Zn3HfRh8 (space group P3m1)
functional: PBEsol
volume: 15.0 Å³ per atom

TiTaSi (space group I4/mmm, No. 139)
functional: PBEsol
volume: 16.2 Å³ per atom

Mo2TaNbAs6 (space group Cm, No. 8), under 3 GPa
functional: HISS
volume: 17.4 Å³ per atom

TaW3Se8 (space group P-6m2, No. 187)
functional: GFN1-xTB (tight binding)
volume: 18.7 Å³ per atom

CdIn2SiO6 (space group R3, No. 146)
functional: PBEsol
volume: 11.2 Å³ per atom

Zr2IrRu3 (space group R-3m, No. 166), (0001)-plane biaxial strain: +1.5%
functional: PBEsol
volume: 16.4 Å³ per atom

Sr2FeCuO4 (space group C2/m, No. 12), under 4.5 GPa
functional: rigid-ion Morse (force field)
remark: doubtful: it relaxed to a cell whose proportions differ from the given one's by over 8%
volume: 13.5 Å³ per atom

Kr (krypton) (space group Fm-3m, No. 225)
functional: r2SCAN+D3(BJ)
volume: 46.3 Å³ per atom

TiMnO4 (space group P21/c, No. 14), (001)-plane biaxial strain: -2%
functional: SevenNet-0 (machine-learned potential)
volume: 10.0 Å³ per atom

L12 NbRu3, -1.2% uniaxial deformation along [110]
functional: r²SCAN
volume: 14.5 Å³ per atom

C20H18 (space group C2, No. 5)
functional: SevenNet-0+D3(BJ) (machine-learned potential)
volume: 8.6 Å³ per atom
experiment: volume 9.16 Å³/atom (130 K, diffraction)

LiH3O2 (space group C2/m, No. 12), (001)-plane biaxial strain: -0.75%
functional: HSE06+D3
volume: 7.2 Å³ per atom
experiment: unstrained LiH3O2 (C2/m): volume 7.59 Å³/atom (diffraction)

Ba3Fe2CuO8 (space group Pmmm, No. 47)
functional: PBEsol
volume: 12.8 Å³ per atom

LaY3Zn3Ga (space group R-3m, No. 166), R-3m chemical order, 50% hetero-pairs
functional: r²SCAN
volume: 23.8 Å³ per atom

thortveitite-type zinc pyrovanadate
functional: PET-OMAD-S (machine-learned potential)
volume: 12.0 Å³ per atom
experiment: volume 12.71 Å³/atom (diffraction)

B4Al2PSb5 (space group P3m1, No. 156)
functional: PBEsol
volume: 20.0 Å³ per atom

ZnGaNO (space group Pca21), -1.5% uniaxial strain along [100]
functional: PET-OMat-S (machine-learned potential)
volume: 12.0 Å³ per atom

TaNbRu2Cu4 (space group Pmm2, No. 25)
functional: PET-OMAD-S (machine-learned potential)
volume: 13.5 Å³ per atom

ScPtCoCu (space group Pmmm, No. 47)
functional: rMS-RPBEl
volume: 14.2 Å³ per atom

MoWTl2O8 (space group Immm)
functional: PBEsol
volume: 13.2 Å³ per atom

MnPtNi4 (space group Cmmm, No. 65)
functional: r²SCAN
volume: 11.9 Å³ per atom

RhCu2Al4 (space group Cmmm, No. 65), (001)-plane biaxial strain: -2%
functional: PBEsol
volume: 13.9 Å³ per atom

Hf4CoP (space group P4/mcc, No. 124)
functional: r²SCAN
volume: 17.7 Å³ per atom

AuSbSe (space group C2/m, No. 12), under 4 GPa
functional: BEEF-vdW
volume: 25.0 Å³ per atom

ScZrTaO6 (space group P42nm), at 20 GPa
functional: PBEsol
volume: 11.1 Å³ per atom

Ba5V5O14 (space group P-3m1, No. 164), under 4 GPa
functional: PET-OMat-S (machine-learned potential)
volume: 14.6 Å³ per atom

MgCdGe2P3As (space group P1, No. 1)
functional: PBEsol
volume: 22.7 Å³ per atom

GeHfO3 (space group Pm-3m, No. 221), under 6 GPa
functional: PBEsol
volume: 13.0 Å³ per atom

Zn4STe3 (space group P3m1, No. 156)
functional: PBEsol
volume: 25.7 Å³ per atom

In3O (space group P6322, No. 182)
functional: MS0
volume: 20.6 Å³ per atom

HfMoS3Te (space group P3m1, No. 156)
functional: rev-vdW-DF2
volume: 21.1 Å³ per atom

WRh7 (space group Fm-3m)
functional: mBEEF
volume: 13.7 Å³ per atom